PET-OMAD-S (machine-learned potential) gives Ga2Al2N3P (Cm) a V/N of 13.0 Å³ per atom.
PET-OMat-S (machine-learned potential) predicts that beta-zirconium monosilicide (-2% uniaxial deformation along [001]) has a V/N of 17.6 Å³ per atom. In the lab, unstrained ZrSi (Cmcm) shows a volume of 17.49 Å³/atom (diffraction).
DFT-HSE06 predicts that orthorhombic VLuPO (Pmma) ((100) plane strained biaxially by +2%) has a V/N of 17.7 Å³ per atom.
DFT-PBEsol predicts that MgAg5 (C2/m) has a V/N of 16.8 Å³ per atom.
r²SCAN+D3(BJ) predicts that triclinic C6H10Cl4N4Pt (P-1) has a V/N of 12.3 Å³ per atom. In the lab, C6H10Cl4N4Pt (P-1) shows a volume of 12.15 Å³/atom (293 K, diffraction).
DFT-r2SCAN gives PtCu5 (Cmmm) (at 5 GPa) a V/N of 11.8 Å³ per atom.
r²SCAN+rVV10 predicts that BeNi2Si (P4/mmm) has a V/N of 9.8 Å³ per atom.
MACE-MPA-0 (machine-learned potential) predicts that Pd8Te (I4/mmm) (+1.5% uniaxial strain along [110]) has a V/N of 16.0 Å³ per atom.
SevenNet-0 (machine-learned potential) predicts that monoclinic TaK3SeTe3 (Cm) (Cm chemical order, 50% hetero-pairs) has a V/N of 37.9 Å³ per atom.
SOGGA gives Ni3S (C2/m) (at 5 GPa) a V/N of 11.0 Å³ per atom.
PET-OMAD-S (machine-learned potential) gives hexagonal Pd2Ge3 (P63/mmc) a V/N of 17.2 Å³ per atom.
r²SCAN+D3(BJ) predicts that triclinic C23H25NO4 (P-1) (remark: doubtful: the cell isn't fully relaxed) has a V/N of 9.2 Å³ per atom. Experimentally, it has a volume of 9.66 Å³/atom (173 K, diffraction).